formula & symmetry & system & theory & remark & net magnetic moment [μB per atom] & lab value \\
\hline
V2Fe & Fmmm & - & PBEsol+SOC & - & 0.32 & - \\
Fe2Al3 & P-3m1 & on the lattice of Fe2Ga3 & PBEsol & - & 0.67 & - \\
Co2B & I4/mcm & (001)-plane biaxial strain: -0.8% & HSE06 & - & 0.97 & unstrained Co2B (I4/mcm): saturation moment per atom 0.507 μB (printed per 3d atom) \\
Li3Ru & P63/mmc & on the lattice of Mg3Ru & r2SCAN & - & 0.37 & - \\
CaInVF6 & P312 & -0.75% uniaxial strain along [0001] & PBEsol & - & 0.22 & - \\
Fe5NiGa2 & I4/mmm & -3% biaxial strain in the (100) plane, other dimensions held & r2SCAN & - & 1.54 & - \\
full-Heusler Co2FeAl & - & - & LDA (VWN) & - & 1.21 & saturation moment per atom 1.323 μB (L2_1 Heusler, partly disordered, SQUID magnetometry) \\
FeCo3Ga4 & P4/mmm & - & r2SCAN & doubtful & 0.39 & - \\
Sr2AgAuCo2Si4 & C222 & - & PBEsol+SOC & - & 0.23 & - \\
CuSiSO2 & Pmc21 & at p = 2 GPa & r²SCAN+rVV10 & doubtful: the k-mesh, or the interpolation on it, may be too coarse & 0.08 & - \\
Ag2CrInO4 & C2/m & - & HSE06 & not the ground state & 0.00 & - \\
Hg3Mn3Se4Te2 & P3m1 & - & HISS & not the ground state & 1.25 & - \\